Calculated properties

formula & space group & system & experiment & method & remark & result \\
\hline
Ta6O13 (tantalum oxide) & C2/m & - & - & SevenNet-0 (machine-learned potential) & - & softest optical mode frequency at q = 0 (negative if unstable) -37.90 cm⁻¹ \\
cubic HfSrO3 & - & at p = 6 GPa & - & rSCAN & doubtful & m_h* (harmonic average over directions) 1.221 m_0 \\
K-Na-In-Hg compound KNaInHg & P4/nmm & - & - & r2SCAN & - & DOS within ~0.2 eV of E_F 0.531 states/eV per atom \\
ZnO (zinc oxide) & F-43m & ε_biax = +3% in the (111) plane, all other strains zero & ZnO (P63mc): highest zone-centre phonon 552 cm⁻¹ (the silent B1 mode, at 10 K, by inelastic neutron scattering, on a single crystal) & LDA & without LO-TO splitting & top zone-centre optical mode 362 cm⁻¹ \\